{"compound": "CePt4Al4", "space_group": "I4/m, #87", "method": "DFT-r2SCAN", "V/N [Å^3/atom]": 19.2}
{"compound": "Lu3AgAu2Al3", "space_group": "P-62m, #189", "method": "DFT-r2SCAN", "V/N [Å^3/atom]": 19.9}
{"compound": "CaSnSiO5", "space_group": "C2/c", "experimental value": "volume 12.13 Å³/atom (300 K, diffraction)", "method": "DFT-PBE", "V/N [Å^3/atom]": 12.7}
{"compound": "U3B2N2", "space_group": "P-6m2, #187", "method": "DFT-r2SCAN", "V/N [Å^3/atom]": 13.4}
{"compound": "LiIrPtZn", "space_group": "I4/mmm, #139", "method": "r2SCAN+rVV10", "V/N [Å^3/atom]": 13.4}
{"compound": "bismuth zinc titanate (Bi2ZnTiO6)", "space_group": "P1, #1", "method": "r2SCAN+rVV10", "V/N [Å^3/atom]": 13.4}
{"compound": "BaSrWO5", "space_group": "P21/m", "method": "DFT-r2SCAN", "V/N [Å^3/atom]": 17.4}
{"compound": "Nb2Pb2C", "space_group": "P-3m1, #164", "method": "DFT-r2SCAN", "V/N [Å^3/atom]": 20.6}
{"compound": "LiLaAsH", "space_group": "P-6m2, #187", "method": "DFT-PBE", "V/N [Å^3/atom]": 16.8}
{"compound": "TlLaOSe", "space_group": "R-3m", "method": "r2SCAN+rVV10", "V/N [Å^3/atom]": 24.9}
{"compound": "MgFe3Ge2", "space_group": "P6/mmm, #191", "method": "DFT-PBE", "V/N [Å^3/atom]": 14.6}
{"compound": "AuAlO2", "space_group": "I4_1/a, #88", "method": "r2SCAN+rVV10", "V/N [Å^3/atom]": 13.3}